First-principles data

ordered GaP₀.₅As₀.₅, (010) slab, about 14 Å thick ({11-20} on the underlying hexagonal axes), with N for the outermost As by PBEsol+D3 -> theoretical smallest direct gap 0.341 eV
(112̄0) NaLi₂LaP₂ surface [P3̄m1, trigonal], 6.4 Å film by MS0 -> theoretical smallest direct gap 1.336 eV
CuAlSe₂ [P4₂/m, tetragonal] by HSE12 -> theoretical smallest direct gap 4.462 eV; vs measured: CuAlSe2 (chalcopyrite, I-42d): band gap 2.7 eV (direct)
WMo4Se10 [Cm] by HSEsol -> theoretical smallest direct gap 1.996 eV, harmonic average of the effective mass of holes over crystal directions 0.809 m_0; vs measured: Mo0.8W0.2Se2 (alloy, P63/mmc): smallest direct gap 1.55 eV (single crystal, 300 K, A exciton transition energy, exciton binding not added, piezoreflectance)
HgZn₂S₃ [P2₁, monoclinic] by LDA -> theoretical smallest direct gap 0.580 eV
ScSbSe₃ [R3m, rhombohedral], ultrathin sheet, 1 layer by HSE06 -> theoretical smallest direct gap 1.879 eV
Zn2SnO4 [Cmmm], (110) surface, 4.8 Å film by GW (G₀W₀@r2SCAN) -> theoretical smallest direct gap 4.465 eV
MgGeF4 [P1], sheet, 2 layers by HSEsol -> theoretical smallest direct gap 5.789 eV, harmonic average of the effective mass of holes over crystal directions 2.011 m_0
scheelite-type ScVO4 [I41/a], (001) surface, 7.9 Å film by HSE06 -> theoretical smallest direct gap 4.141 eV; vs measured: bulk ScVO4 (I41/amd): optical gap 3.49 eV (77 K, lowest band of the luminescence excitation spectrum)
(112̄0) Na₂Li₂CaBi₂ surface [R3̄m, rhombohedral], 4.9 Å film by HSE12 -> theoretical smallest direct gap 0.953 eV
FrKI₂ [R3̄m, rhombohedral] by HSE06 -> theoretical smallest direct gap 4.556 eV
CdS [Pmmn, orthorhombic] by PBEsol -> theoretical smallest direct gap 1.119 eV; vs measured: CdS (hexagonal, P63mc): band gap 2.42 eV
(100) ordered CdS₀.₆Se₀.₄ surface [Imm2, orthorhombic], 8.4 Å film by r2SCAN -> theoretical smallest direct gap 1.973 eV
delafossite CuAlO2 [R-3m] by r2SCAN-L -> theoretical smallest direct gap 2.734 eV
(100) RbAu₂PSe₄ surface [I222, orthorhombic], 12.8 Å film by HISS -> theoretical smallest direct gap 2.862 eV
PbAt2 [P63mc], sheet, 2 layers by HISS+SOC -> theoretical smallest direct gap 1.165 eV